| formula | space group | theory | remark | average volume per atom [Å³/atom] | measured |
|---|---|---|---|---|---|
| Co2 Fe1 Ni5 | Cmmm, #65 | r2SCAN | - | 10.8 | - |
| Cu1 Ga1 Ir1 Zr1 | F-43m, #216 | r2SCAN | - | 15.5 | - |
| B1 ZnO | - | PBEsol | - | 9.8 | ZnO (P63mc): volume = 11.90 Å³/atom (293 K, diffraction) |
| Ag1 Ga2 La8 | C2/m, #12 | PBEsol | - | 29.4 | - |
| N5 O1 Zr6 | C2/m, #12 | MACE-MPA-0 (machine-learned potential) | - | 12.4 | - |
| Ga1 Mg1 Pr1 | P-62m, #189 | PBEsol | - | 23.2 | volume = 24.39 Å³/atom (diffraction) |
| Ba1 Ge2 O7 Zn2 | Cmcm, #63 | MACE-MPA-0 (machine-learned potential) | - | 15.8 | - |
| Cu3 V1 | I4/mmm, #139 | SevenNet-l3i5 (machine-learned potential) | - | 12.5 | - |
| Hf3 Sc1 Te8 | C2/m, #12 | rVV10 | - | 32.2 | - |
| InSb2O4Br | P4/mmm | SevenNet-l3i5 (machine-learned potential) | - | 16.5 | - |
| Zr2Ru2IrRh3 | Fmmm | PBEsol | - | 15.0 | - |
| Cr1 Mo4 Nb1 | P2/m, #10 | PBEsol | - | 15.0 | - |
| As2 Bi3 Ca3 P1 S3 | Cm, #8 | r2SCAN | - | 25.6 | - |
| As2 Se4 Sr1 | P1, #1 | TM | - | 27.9 | - |
| Ag2 Ga1 Sc4 Zn1 | R-3m, #166 | r2SCAN | - | 19.4 | - |
| Sc4Co6InGa | P-3m1 | HSE06 | doubtful: it relaxed to a cell whose proportions differ from the given one's by over 8% | 16.0 | - |
| Al16 Mo1 Ta2 Ti4 W1 | Pm, #6 | r2SCAN | doubtful: the cells may differ in a second way, such as a distortion that only some of them made, so their differences needn't come from the stated change | 15.6 | - |
| Au3 Cu2 | P-3m1, #164 | r2SCAN-L | - | 16.9 | - |
| Hf3 Mg3 Zr1 | P6_3/m, #176 | PBEsol | - | 21.6 | - |
| Ag1 Mg6 Ni2 | C2/m, #12 | MACE-MPA-0 (machine-learned potential) | - | 17.7 | - |
| C4 Ti2 V1 W1 | R3m, #160 | PBEsol | - | 9.7 | - |
| Fe8 Ge1 Si7 | R3, #146 | MACE-MPA-0 (machine-learned potential) | - | 11.0 | - |
| Co3 Ge4 Ir1 Ta4 | Pm, #6 | PBEsol | - | 14.0 | - |
| Cd1 Cu2 S4 Si1 | Pmn2_1, #31 | SevenNet-l3i5+D3(BJ) (machine-learned potential) | - | 18.7 | volume = 19.24 Å³/atom (diffraction) |
| Cd1 S1 | Cmc2_1, #36 | PBEsol | - | 24.8 | Cd1 S1 (F-43m): volume = 24.81 Å³/atom (diffraction) |
| In1 Ni1 Pd5 Sn1 | Amm2, #38 | MACE-MPA-0 (machine-learned potential) | - | 16.0 | - |
| Mg2 Ni3 O8 | C2/m, #12 | r2SCAN | - | 9.6 | - |
| Al4 Ir5 W1 | P4/mmm, #123 | MACE-MPA-0 (machine-learned potential) | - | 13.9 | - |
| Cu2 Mo2 O7 | P-1, #2 | r2SCAN | - | 12.2 | - |
| Ca1 Cu1 Ir1 La1 | Amm2, #38 | PET-OMat-S (machine-learned potential) | - | 23.8 | - |
| C2 S2 Sc8 Se1 Te1 | C2/m, #12 | r2SCAN | - | 20.9 | - |
| Au2CuGa2 | Fmm2 | PBEsol | doubtful: it relaxed to a cell whose proportions differ from the given one's by over 8% | 15.7 | - |